Calculated properties

Calculations on SbI₃Br₂Cl₆ (#2) with HSE06 yield a calculated energy gap of 1.8 eV.
Calculations on SnGdI₈O₂₃Cl (#1) with r²SCAN+rVV10 yield an incompressibility of 34 GPa.
With HSE06, we obtain for zinc oxide (ZnO) (#184) an atomic volume of 15 Å3/atom. Measurements on ZnO (P63mc) find a volume of 11.90 Å³/atom (298 K, diffraction).
Calculations on NaLi3Mo6Se8 (R-3) with r2SCAN yield a shear modulus G of 33 GPa and a Young's modulus of 83 GPa.
Calculations on ZrTaS (P4/nmm) with r²SCAN+rVV10 yield a total magnetic moment per atom of 0.0 μB/atom.
Calculations on rhodium silicide (RhSi) (#194) with r2SCAN yield an enthalpy of formation of -0.7 eV atom⁻¹. Experimentally, RhSi (P213) has a formation enthalpy of -122.17 kJ/mol, or -0.63312 eV/atom.
Calculations on the (1 1 6) ThCr2Si2-type Co₂NdSi₂ surface (non-spin-polarized) with r2SCAN yield a surface energy per unit area of 1.8 J/m2.
With r2SCAN, we obtain for the (0 1 0) Sn₂Zr surface (#63) an electron work function of 4.0 eV.
Calculations on In4Sn3O12 (P-1) with r2SCAN yield an enthalpy of formation of -1.8 eV atom⁻¹.
Calculations on K2Nb6P3S6 (P63/mcm) with r2SCAN yield a shear modulus G of 47 GPa and a Young's modulus of 119 GPa.
Calculations on Cu3Au-type SnNi₃ with r2SCAN yield a mean surface energy of the equilibrium morphology of 1.67 J/m2, a particle flatness (Wulff model) of 1, an elongation of the crystal's equilibrium form of 1, a Wulff crystal sphericity of 0.92 and an energy of formation for a particle 5 nanometres in size of 0.042 eV atom⁻¹.
Calculations on the (112̄2) surface of barium metatantalate (BaTa₂O₆) (#162) with r2SCAN yield a surface energy per unit area of 0.7 J/m2.